Calculated properties

Q: What does GGA-PBEsol give for a two-dimensional (2D) nanosheet of HfZrO3Te (uniaxial strain of +2% parallel to the shortest primitive vector)?
A: The calculated E_gap is 0.90 eV.

Task: estimate the GGA-PBE result for Co3Te4 (Fd-3m) (+2% (001) biaxial strain).
Answer: ρ_calc 7.617 g cm⁻³, mean NN distance 2.478 Å, shortest center-to-vertex distance in the Te coordination polyhedron 2.444 Å, d_max from Te to its first coordination shell 2.585 Å and strain component in the direction normal to (001) -2.127 %

Task: estimate the PET-OMat-S (machine-learned potential) result for HfNb2CN2 (P3m1) (under biaxial strain of +2% in the (11-20) plane, other dimensions fixed).
Answer: strain-induced change in total energy 17.01 meV atom⁻¹ and mean in-plane stress σ_∥ (positive = tensile) 11.21 GPa

Task: estimate the MACE-MPA-0 (machine-learned potential) result for Ge3Sn (P-4m2).
Answer: elastic stiffness coefficient c44 33.54 GPa, ν (Hill average) 0.306, Vickers hardness predicted by an empirical model 3.838 GPa, v_L (polycrystal) 4.117 km/s, transverse wave speed c_T in a polycrystalline solid 2.177 km/s and Θ_D (elastic) 244.4 K

Q: What does GGA-PBE give for BaSrNbZrO6 (Pmmm) (remark: doubtful: it includes the strain energy of another functional's geometry)?
A: The formation energy per atom is -3.01 eV/atom.

Task: estimate the GGA-PBE result for fluorite-type cobalt disilicide (uniaxially strained by +1% along [111]).
Answer: volume 12.9 Å³ per atom
In experiments on unstrained CoSi2 (Fm-3m), the volume is 12.87 Å³/atom (diffraction).

Q: What does EAM (force field) give for CoPt2Ni (P3m1) (-1.5% biaxial strain in the (0001) plane)?
A: The strain-induced change in total energy is 6.321 meV atom⁻¹ and the mean in-plane stress σ_∥ (positive = tensile) is -5.311 GPa.

Q: What does GGA-PBE give for Zr5FeSn3 (P6_3/mcm)?
A: The highest spin magnetic moment among all atomic sites is 0.000 μB.

Task: estimate the rev-vdW-DF2 result for hexagonal boron nitride (uniaxially strained by +3% along [11-20]) (remark: without LO-TO splitting).
Answer: highest Γ-point phonon frequency 1308 1/cm
Experimentally, unstrained BN (hexagonal, P63/mmc) has a highest zone-centre phonon of 1370 cm⁻¹ (Lorentz oscillator parameters from literature infrared data).

Task: estimate the r²SCAN result for NbMoS4 (P-6m2) (uniaxially strained by +0.5% along [1-100]).
Answer: density of states within about 0.2 eV of the Fermi energy 0.418 states/eV per atom

Task: estimate the GGA-PBE result for manganese aluminum (Pm-3m) (using the MnFe cell parameters).
Answer: density of states within about 0.2 eV of the Fermi energy 0.926 states/eV per atom, mean Fermi speed 3.038 10⁵ m/s, spin polarisation near the Fermi level -83.28 % and highest spin magnetic moment among all atomic sites 1.916 μB
As measured, unstrained MnAl (τ, P4/mmm) has an ordered moment of 1.94 μB (for Mn).

Q: What does SevenNet-0 (machine-learned potential) give for BaSrAl8 (Cmmm)?
A: The volume is 23.1 Å³ per atom.

Q: What does r²SCAN give for HfZr3Ru2N6 (P-3m1) (remark: doubtful: it includes the strain energy of another functional's geometry)?
A: The formation energy per atom is -0.93 eV/atom.

Task: estimate the PBE+D3(BJ) result for NbW2MoSe8 (P3m1) (under biaxial strain of -3.6% in the (0001) plane, other dimensions fixed).
Answer: strain-induced change in total energy 39.95 meV atom⁻¹ and mean in-plane stress σ_∥ (positive = tensile) -9.258 GPa

Q: What does GGA-PBE give for YSc2Al2N5 (R3m) (P = 1.5 GPa)?
A: The volume is 10.8 Å³ per atom.

Task: estimate the PET-MAD-S 1.6 (machine-learned potential) result for AlHg (P-6m2) (remark: doubtful: it relaxed to a cell whose proportions differ from the given one's by over 8%).
Answer: formation energy per atom 0.25 eV/atom